{"formula": "hexagonal CrN(11-20) slab", "sg": "No. 194", "case": "5.3 Å film", "xc": "PBEsol", "average nearest-neighbor distance ⟨d_NN⟩ [Å]": 1.884, "film thickness t from the outermost nuclear positions [Å]": 4.027, "shortest nearest-neighbor distance [Å]": 1.860}
{"formula": "tetragonal Mn2CuCoSe4", "sg": "No. 111", "xc": "PBEsol", "remark": "doubtful", "E_f [eV/atom]": -0.27}
{"formula": "orthorhombic IrCoNiAl3", "sg": "No. 38", "xc": "PBEsol", "remark": "without LO-TO splitting", "highest Γ-point phonon frequency [1/cm]": 388}
{"formula": "HfTi3C2", "sg": "P-3m1", "case": "Mn substituting for Hf, 25% Mn", "xc": "PBEsol+DMFT", "largest long-lived d-shell local moment in the paramagnetic state [Bohr magnetons]": 1.303, "max. d-shell μ_inst [Bohr magnetons]": 2.343}
{"formula": "Ba4Zn2PNAs2", "sg": "Pm", "xc": "PBEsol", "hole effective mass (harmonic mean over directions) [m0]": 0.251, "isotropic shear modulus μ (Hill approximation) [GPa]": 19.01, "E_VRH [GPa]": 49.22, "highest Γ-point phonon frequency of the simulation cell [1/cm]": 545.3, "ΔE_mix vs. P21/m Ba2ZnNAs and P21/m Ba2ZnPAs [meV/atom]": 15.66, "Poisson's ratio (Voigt–Reuss–Hill average)": 0.295}
{"formula": "hexagonal Ni2Ge", "sg": "No. 194", "case": "Ta_{Ge}, 8.33% Ta", "xc": "r²SCAN", "DOS within ~0.4 eV of E_F [states/eV per atom]": 0.537}
{"formula": "rhombohedral La8P3NS3", "sg": "No. 166", "case": "As_{P}, 1 in 6", "xc": "PBEsol", "substitution energy E_sub [eV]": 0.23}
{"formula": "Zr3SSe5", "sg": "P3m1", "case": "neutral S vacancy, 36-atom cell", "xc": "r2SCAN+rVV10", "remark": "doubtful: the moment doesn't fit the electron count, so bands are partly filled on this k-mesh", "net magnetic moment of the simulation cell (spin only) [Bohr magnetons]": 1.718, "maximum atom-resolved spin moment [Bohr magnetons]": 0.221}
{"formula": "K2CuO2", "case": "thin film exposing the (110) face, about 11 Å thick (on the ordered crystal's own axes), with Co for the outermost Cu", "xc": "LDA", "remark": "doubtful: the run may have ended in a false, metastable or unconverged electronic or spin state", "magnetic moment [μB per atom]": 0.28}
{"formula": "stannite Cu2CdGeSe4", "sg": "No. 121", "xc": "HSE06", "cell parameter a [Å]": 5.795, "length of lattice vector c [Å]": 11.15, "expt.": "a = 5.75 Å"}
{"formula": "tetragonal Sc5Ru4Rh(110) slab", "sg": "No. 123", "case": "6.7 Å film", "xc": "optB88-vdW", "work function φ [eV]": 4.52}
{"formula": "monoclinic Ta2Nb7(010) slab", "sg": "No. 12", "case": "7.0 Å film", "xc": "HSE06", "work function φ [eV]": 4.77}
{"formula": "hexagonal Sc3Zr3FeBi2", "sg": "No. 189", "xc": "PBEsol", "DOS within ~0.4 eV of E_F [states/eV per atom]": 1.164}
{"formula": "trigonal ZrNbMn4(10-10) slab", "sg": "No. 164", "case": "12.5 Å film", "xc": "r²SCAN", "surface energy per unit area [J/m²]": 2.15}
{"formula": "RhTeBr", "case": "O_{Br} in a sheet, 1 in 12", "xc": "HSE06", "computed largest gap near E_F [eV]": 1.524, "computed HOMO-LUMO energy gap ΔE_HL [eV]": 1.524, "net magnetic moment of the simulation cell (spin only) [Bohr magnetons]": 1, "maximum atom-resolved spin moment [Bohr magnetons]": 0.598}
{"formula": "B1 ScS", "case": "Hf_{Sc}, 1 in 16", "xc": "r2SCAN+SOC", "DOS within ~0.4 eV of E_F [states/eV per atom]": 0.542}
{"formula": "Rb4BeP2", "case": "thin film exposing the (11-20) face, about 9 Å thick (on the ordered crystal's own axes), with Cd for the outermost Be", "xc": "HSE06", "ionization energy [eV]": 2.90}
{"formula": "BaZn2InSn", "case": "thin film exposing the (100) face, about 9 Å thick (on the ordered crystal's own axes), with Ag for the outermost In", "xc": "r²SCAN", "DOS within ~0.2 eV of E_F [states/eV per atom]": 0.403}
{"formula": "orthorhombic BaMgY2O5(100) slab", "sg": "No. 71", "case": "3.8 Å film", "xc": "TPSS", "remark": "doubtful: it includes the strain energy of another functional's geometry", "surface energy per unit area [J/m²]": 1.01}
{"formula": "ZrTa3Ga2", "sg": "Fmm2", "case": "(110) surface, 6.7 Å film", "xc": "BEEF-vdW", "work function φ [eV]": 4.17}
{"formula": "Hf2ZrTiSe8", "sg": "P2/m", "case": "sheet, 2 layers", "xc": "HSE06+D3", "ionization energy [eV]": 5.91}
{"formula": "orthorhombic TiTaIr2Co4", "sg": "No. 25", "case": "neutral Ta_{Ir} (next to 6 Co, 2 Ir, 2 Ta and 2 Ti), 32-atom cell", "xc": "PBEsol", "mean radial shift ⟨Δr⟩ of the defect's first neighbours (negative if inward) [Å]": 0.032, "greatest distance moved by any host atom [Å]": 0.138}
{"formula": "triclinic Al3Sc6In2GaN12", "sg": "No. 2", "xc": "PBEsol", "remark": "doubtful", "effective mass of electrons [m0]": 0.47}
{"formula": "monoclinic Ga2TeSe", "sg": "No. 12", "case": "2D form, 3 layers", "xc": "MS0", "electron affinity (EA) [eV]": 4.05}
{"formula": "cubic Mn2Rh6B(111) slab", "sg": "No. 225", "case": "13.4 Å film", "xc": "HSE06", "work function φ [eV]": 4.59}
{"formula": "hexagonal TaB2", "case": "Hf_{Ta}, 1 in 8", "xc": "LAK", "DOS within ~0.4 eV of E_F [states/eV per atom]": 0.293}
{"formula": "tetragonal V5W4Ru(101) slab", "sg": "No. 123", "case": "8.9 Å film", "xc": "PBEsol", "surface energy per unit area [J/m²]": 3.69}
{"formula": "monoclinic SnPtS3Te", "sg": "No. 8", "case": "neutral Te_{Sn} (site 2 of 2), 24-atom cell", "xc": "rVV10", "DOS within ~0.4 eV of E_F [states/eV per atom]": 0.222}
{"formula": "orthorhombic CsRb3Ca2H8", "sg": "No. 38", "xc": "HSE06", "hole effective mass (harmonic mean over directions) [m0]": 1.392, "ΔE_mix vs. I4/mmm Cs2CaH4 and I4/mmm Rb2CaH4 [meV/atom]": 2.704}
{"formula": "SrAg5In", "case": "thin film exposing the (100) face, about 7 Å thick, with Li for the outermost Ag", "xc": "HSE06", "DOS within ~0.2 eV of E_F [states/eV per atom]": 0.381}
{"formula": "SnH2F2", "sg": "P21", "xc": "rVV10", "cell parameter a [Å]": 5.241, "unit-cell edge length b [Å]": 5.230, "length of lattice vector c [Å]": 5.693, "mass density [g/cm3]": 3.536, "average nearest-neighbor distance ⟨d_NN⟩ [Å]": 1.573, "angle between the a and c axes of the conventional cell [°]": 107.2}
{"formula": "rhombohedral TaS2H", "sg": "No. 160", "case": "neutral V_{S} (site 2 of 2), 28-atom cell, from the pure elements", "xc": "LDA", "remark": "doubtful: it includes the strain energy of another functional's geometry", "defect formation energy [eV]": 3.01}